Calculated properties

crystal & space group & system & functional & computed smallest direct gap [eV] & expt. \\
\hline
PbCu$_{2}$GeS$_{4}$ & #82 & ε$_{biax}$ = +1.2% in the (001) plane & LAK & 1.360 & unstrained PbCu2GeS4 (P31): smallest direct gap = 1.78 eV (powder, diffuse reflectance) \\
β-Si$_{3}$N$_{4}$ & #176 & pressure: 4 GPa, input structure: P63/m & PBEsol0 & 6.716 & Si3N4 (γ, spinel, Fd-3m) at ambient pressure: band gap = 5.05 eV \\
beta-NaS & #194 & - & GW (G₀W₀@PBEsol) & 2.849 & - \\
ordered In$_{0.75}$Ga$_{0.25}$P & #8 & - & HSE06@PBE & 1.154 & In0.75Ga0.25P (P63mc): band gap = 1.6 eV (nanostructure, 10 K, photoluminescence assigned to band-to-band emission) \\
chalcopyrite MgSiP2 & I-42d & - & DFT-LDA & 1.288 & band gap = 2.2 eV \\
Pb$_{2}$SbI & #156 & - & WC & 0.631 & - \\
ordered Ga$_{0.125}$Al$_{0.875}$N & #25 & - & HSE06@PBE & 4.542 & - \\
rock-salt NaH & - & +2.4% strain along the [001] axis, no transverse cell relaxation & DFT-LDA & 4.329 & - \\
HfLi$_{8}$O$_{6}$ & #148 & P = 3 GPa & HSE06@PBE & 7.676 & - \\
ordered MoS$_{1.75}$Se$_{0.25}$ & #6 & ε$_{biax}$ = -4.5% in the (001) plane & GW (G₀W₀@PBE) & 1.327 & - \\
TiGe3O8 & C2/m & on the lattice of SnGe3O8 & rev-vdW-DF2 & 1.708 & - \\
ordered Ga$_{0.5}$Al$_{0.5}$N & #8 & uniaxially strained by +1% along [010] & HSE06@PBE & 4.272 & - \\